Within vdW-DF2, HfS3Se5Sn3 (space group P3m1) (biaxially strained by -1% in the (0001) plane) is found to have a calculated lowest direct bandgap of 1.071 eV. C4H7I2NS2 (space group Cc) (uniaxial [010] strain of +2.4%, laterally clamped) was studied in r2SCAN-L, where its calculated lowest direct bandgap equals 2.314 eV. Within r2SCAN+SOC, Br2Cl2K2Mg (space group I4/mmm) is found to have a calculated lowest direct bandgap of 5.112 eV. Pb2Si13Sn (space group P-42m) was studied in B1WC, where its calculated lowest direct bandgap equals 0.179 eV. Fr2TiH6 (space group P-3m1) was studied in RS-DDH, where its calculated lowest direct bandgap equals 3.805 eV. AlH5Na2 (space group P4/mmm) (+3.6% (110) biaxial strain, out-of-plane dimension fixed) was studied in HSE06, where its calculated lowest direct bandgap equals 3.120 eV, its hole effective mass (harmonic mean over directions) equals 0.975 m_e, its 50th-percentile optical transition energy equals 8.083 eV, its total energy per atom referenced to zero strain equals 5.763 meV/atom and its ⟨σ∥⟩ (tension positive) equals 2.112 GPa. LiO6Ti2Y (space group R3) (uniaxial [11-20] strain of +1%, laterally clamped) was studied in PBEsol0, where its calculated lowest direct bandgap equals 5.554 eV. Within vdW-DF2, HfTiS2Se2 (space group P2/m) (on the lattice of HfZrS2Se2) is found to have a calculated lowest direct bandgap of 0.386 eV. Within LDA, BN (space group P-6m2) (uniaxial strain ∥ [1-100]: +1%) is found to have a calculated lowest direct bandgap of 4.259 eV. As measured, BN (hexagonal (h-BN), P63/mmc) has a smallest direct gap of 6.45 eV (film, doped, 300 K, photocurrent excitation spectroscopy). Within v2-sregTM, Ga2Si4O11 (space group P-1) (on the lattice of Al2Si4O11) is found to have a calculated lowest direct bandgap of 3.966 eV. AsCdGa2O7P (space group R3) was studied in HSE06, where its calculated lowest direct bandgap equals 3.994 eV. CsH8Pd2Rb3 (space group P-4) (at 2 GPa) was studied in HSEsol, where its calculated lowest direct bandgap equals 4.249 eV. AgF6Na2Tl (space group R3) (at 7.5 GPa) was studied in DD-RSH-CAM, where its calculated lowest direct bandgap equals 5.601 eV. Ir5P5Ta4 (space group I-4) (at 2 GPa) was studied in PBE0-1/3, where its calculated lowest direct bandgap equals 2.943 eV. Within HSE06, Sc3GaAl4N8 (space group Cm) is found to have a calculated lowest direct bandgap of 4.511 eV. Within DD-r2SCANH, perfluoronaphthalene (C10F8) is found to have a calculated lowest direct bandgap of 5.886 eV. tetragonal O3SrTi (biaxially strained by -0.75% in the (110) plane) was studied in r2SCAN+rVV10, where its calculated lowest direct bandgap equals 2.262 eV. In the lab, unstrained O3SrTi (perovskite, I4/mcm) shows a band gap of 3.26 eV (single crystal, 3 K, optical absorption). CdGeRb2Se4 (space group I-4) (at the lattice parameters of K2CdGeSe4) was studied in evGW0@r2SCAN, where its calculated lowest direct bandgap equals 3.352 eV and its 50th-percentile optical transition energy equals 7.142 eV. Within BEEF-vdW, Bi2O6Te (space group Aea2) (biaxially strained by -1.5% in the (001) plane) is found to have a calculated lowest direct bandgap of 1.675 eV. Within r2SCAN, AgInTe2 (space group I-42d) (at 2 GPa) is found to have a calculated lowest direct bandgap of 0.635 eV. As measured, AgInTe2 (I-42d) at ambient pressure has a smallest direct gap of 1.12 eV (300 K, absorption). Within PBEsol, GaI4In2K (space group P2/m) is found to have a calculated lowest direct bandgap of 1.346 eV. Within HSE06, Mg3S2Se4Zn3 (space group P3m1) (at 1 GPa) is found to have a calculated lowest direct bandgap of 2.919 eV and a hole effective mass (harmonic mean over directions) of 0.469 m_e. Ba2BiNbO6 (space group I4/m) was studied in HSE06, where its calculated lowest direct bandgap equals 3.319 eV. Experiment gives Ba2BiNbO6 (double perovskite, R-3) a smallest direct gap of 3.24 eV (film, UV-vis transmission and reflection). Within rev-vdW-DF2, O2S (space group P42/mbc) is found to have a calculated lowest direct bandgap of 4.299 eV.